Computed values

Q: What does r²SCAN+D3(BJ) give for a niobium substitutional on platinum (next to 3 Se and 3 Te) in Pt5Se6Te4 (space group P-3m1) (1 out of 20)?
A: The cell length a is 3.861 Å, the c-axis lattice parameter is 26.19 Å, the average distance from the impurity site to the 6 nearest atoms is 2.695 Å and the volumetric strain based on volume per atom is 1.476 %.

Q: What does r2SCAN give for a nitrogen substitutional on oxygen (2-fold site) in Ni2V2O7 (space group C2/m) (1 out of 21)?
A: The cell length a is 6.187 Å, the lattice parameter b is 8.515 Å, the c-axis lattice parameter is 4.919 Å, the average distance from the impurity site to the 2 nearest atoms is 1.707 Å and the volumetric strain based on volume per atom is -0.612 %.

Task: estimate the r2SCAN result for an antimony substitutional on sulfur (next to 4 Cd) in Cd3HgS4 (space group P-4m2) (1 out of 16).
Answer: cell length a 4.164 Å, c-axis lattice parameter 12.01 Å, average distance from the impurity site to the 4 nearest atoms 2.753 Å and volumetric strain based on volume per atom 1.920 %

Task: estimate the r2SCAN result for a bismuth substitutional on molybdenum in A15 Mo3Al (x_Bi = 16.7%).
Answer: cell length a 5.094 Å, average distance from the impurity site to the 14 nearest atoms 2.993 Å and volumetric strain based on volume per atom 9.207 %

Task: estimate the r2SCAN result for a phosphorus substitutional on sulfur (next to 3 Hf and 3 Sc) in Sc3HfC2S2 (space group P3m1) (1 out of 8).
Answer: cell length a 3.437 Å, c-axis lattice parameter 11.93 Å, average distance from the impurity site to the 6 nearest atoms 2.645 Å and volumetric strain based on volume per atom 0.379 %

Task: estimate the PBEsol result for CsBeF3 (space group P212121).
Answer: cell length a 4.777 Å, lattice parameter b 5.987 Å, c-axis lattice parameter 12.93 Å, density ρ 3.572 g/cm³, average nearest-neighbour interatomic distance 1.816 Å and separation of the closest pair of atoms 1.520 Å

Task: estimate the r2SCAN result for WAs2 (space group C2/m).
Answer: cell length a 9.076 Å, lattice parameter b 3.349 Å and c-axis lattice parameter 7.713 Å
When WAs2 (C2/m) is measured, a = 9.085, b = 3.318, c = 7.69 Å (powder, X-ray diffraction, on the paper's own axes).

Q: What does r2SCAN give for W substituting for Al in Pt3Al (space group I4/mcm) (1 in 8)?
A: The cell length a is 5.508 Å, the c-axis lattice parameter is 7.812 Å, the average distance from the impurity site to the 12 nearest atoms is 2.738 Å and the volumetric strain based on volume per atom is 0.391 %.

Q: What does PBEsol give for AgCuTl2Cl6 (space group I4/mmm)?
A: The cell length a is 6.869 Å and the c-axis lattice parameter is 9.773 Å.

Task: estimate the r2SCAN result for W substituting for Ge in chalcopyrite ZnGeP2 (space group I-42d) (1 in 10).
Answer: cell length a 5.440 Å, c-axis lattice parameter 10.80 Å, average distance from the impurity site to the 4 nearest atoms 2.314 Å and volumetric strain based on volume per atom 0.396 %

Task: estimate the r2SCAN result for TiCo6Si6 (space group P6/mmm).
Answer: cell length a 4.813 Å, c-axis lattice parameter 7.412 Å, density ρ 6.365 g/cm³, average nearest-neighbour interatomic distance 2.339 Å and separation of the closest pair of atoms 2.310 Å

Q: What does PBEsol give for MgLaIr2Ge2 (space group P-3m1)?
A: The cell length a is 4.327 Å, the c-axis lattice parameter is 6.869 Å, the density ρ is 10.33 g/cm³, the average nearest-neighbour interatomic distance is 2.677 Å and the separation of the closest pair of atoms is 2.499 Å.

Q: What does r2SCAN give for a gold substitutional on silver in AgCuZnGeTe4 (space group I-4) (1 out of 4)?
A: The cell length a is 6.129 Å, the c-axis lattice parameter is 12.27 Å, the average distance from the impurity site to the 4 nearest atoms is 2.710 Å and the volumetric strain based on volume per atom is -0.231 %.

Task: estimate the r2SCAN result for TiTa2NbCo8 (space group Pmm2).
Answer: cell length a 4.764 Å, lattice parameter b 4.770 Å and c-axis lattice parameter 6.736 Å

Q: What does PBEsol give for a magnesium substitutional on nickel in L12 Ni3Fe (1 out of 24)?
A: The cell length a is 3.508 Å, the average distance from the impurity site to the 12 nearest atoms is 2.534 Å and the volumetric strain based on volume per atom is 1.611 %.

Q: What does r2SCAN give for a chlorine substitutional on selenium (site 2 of 2) in Pb7S4Se3 (space group C2/m) (1 out of 9)?
A: The cell length a is 7.461 Å, the lattice parameter b is 4.277 Å, the c-axis lattice parameter is 24.67 Å, the average distance from the impurity site to the 6 nearest atoms is 3.185 Å and the volumetric strain based on volume per atom is 0.462 %.

Q: What does r2SCAN give for a gallium substitutional on aluminum (site 2 of 6) in Al6BAs7 (space group R3m) (1 out of 24)?
A: The cell length a is 3.937 Å, the c-axis lattice parameter is 67.76 Å, the average distance from the impurity site to the 4 nearest atoms is 2.437 Å and the volumetric strain based on volume per atom is -0.019 %.

Q: What does r2SCAN give for a gallium substitutional on cadmium in CdHg3Se4 (space group I-42m) (1 out of 4)?
A: The cell length a is 6.189 Å, the c-axis lattice parameter is 12.24 Å, the average distance from the impurity site to the 4 nearest atoms is 2.462 Å and the volumetric strain based on volume per atom is -0.441 %.

Task: estimate the r2SCAN result for IrNi3Si4 (space group R3).
Answer: cell length a 6.424 Å and c-axis lattice parameter 7.861 Å

Task: estimate the r2SCAN result for a selenium substitutional on iodine (site 2 of 2) in Cs4AgI3 (space group Cmmm) (1 out of 12).
Answer: cell length a 11.03 Å, lattice parameter b 15.45 Å, c-axis lattice parameter 5.409 Å, average distance from the impurity site to the 6 nearest atoms 3.644 Å and volumetric strain based on volume per atom -1.253 %

Task: estimate the r2SCAN result for Ca substituting for Mg (site 2 of 2) in Mg3V2O8 (space group Cmce) (1 in 6).
Answer: cell length a 6.157 Å, lattice parameter b 11.62 Å, c-axis lattice parameter 8.341 Å, average distance from the impurity site to the 6 nearest atoms 2.275 Å and volumetric strain based on volume per atom 4.332 %

Q: What does r2SCAN give for a silicon substitutional on carbon in P-Ti3AlC (1 out of 8)?
A: The cell length a is 4.217 Å, the average distance from the impurity site to the 6 nearest atoms is 2.249 Å and the volumetric strain based on volume per atom is 3.654 %.

Task: estimate the r2SCAN result for a fluorine substitutional on oxygen (2-fold site) in Bi2WO6 (space group P42/mnm) (1 out of 24).
Answer: cell length a 5.014 Å, c-axis lattice parameter 10.48 Å, d_avg (doped site to nearest atom) 2.079 Å and volumetric strain based on volume per atom 0.425 %

Q: What does PBEsol give for a niobium substitutional on tellurium (site 1 of 2) in a sheet of Te2As2S (1 out of 12)?
A: The cell length a is 5.896 Å, the lattice parameter b is 6.908 Å, the geometric thickness (center to center of the outermost atoms) is 5.729 Å, the average distance from the impurity site to the 2 nearest atoms is 2.339 Å and the relative change in area per atom is 4.748 %.

Q: What does r2SCAN give for NiAs-type AlAs (space group P63/mmc)?
A: The cell length a is 3.760 Å and the c-axis lattice parameter is 5.902 Å.

Task: estimate the r2SCAN result for Ti5Zn4Ga (space group P4/mmm).
Answer: cell length a 2.818 Å, c-axis lattice parameter 19.16 Å, density ρ 6.224 g/cm³, average nearest-neighbour interatomic distance 2.760 Å and average distance between Ga and its 12 nearest neighbours 2.784 Å

Task: estimate the r2SCAN result for Ti substituting for Hf in MgHfBi (space group I4/mmm) (1 in 10).
Answer: cell length a 4.378 Å, c-axis lattice parameter 15.02 Å, average distance from the impurity site to the 12 nearest atoms 3.100 Å and volumetric strain based on volume per atom -0.760 %

Task: estimate the r2SCAN result for MgYAu4Zn2 (space group R-3m).
Answer: cell length a 4.483 Å, c-axis lattice parameter 25.27 Å, density ρ 11.69 g/cm³, average nearest-neighbour interatomic distance 2.747 Å and separation of the closest pair of atoms 2.693 Å

Q: What does r2SCAN give for a copper substitutional on silver in RhAgTe4 (space group P2/m) (1 out of 4)?
A: The cell length a is 5.329 Å, the lattice parameter b is 4.063 Å, the c-axis lattice parameter is 7.428 Å, the average distance from the impurity site to the 6 nearest atoms is 2.781 Å and the volumetric strain based on volume per atom is -1.171 %.

Q: What does r2SCAN give for Ge substituting for As in InAl3N3As (space group Pm) (1 in 4)?
A: The cell length a is 5.418 Å, the lattice parameter b is 3.246 Å, the c-axis lattice parameter is 6.385 Å, the average distance from the impurity site to the 4 nearest atoms is 2.497 Å and the volumetric strain based on volume per atom is -0.178 %.

Task: estimate the PBEsol result for Se substituting for Cl in CsCdCl2Br (space group P4/mmm) (1 in 12).
Answer: cell length a 5.217 Å, c-axis lattice parameter 5.528 Å, average distance from the impurity site to the 2 nearest atoms 2.628 Å and volumetric strain based on volume per atom 1.200 %

Q: What does r²SCAN+rVV10 give for CdSn7O8 (space group Pmm2)?
A: The cell length a is 3.765 Å, the lattice parameter b is 15.17 Å and the c-axis lattice parameter is 4.697 Å.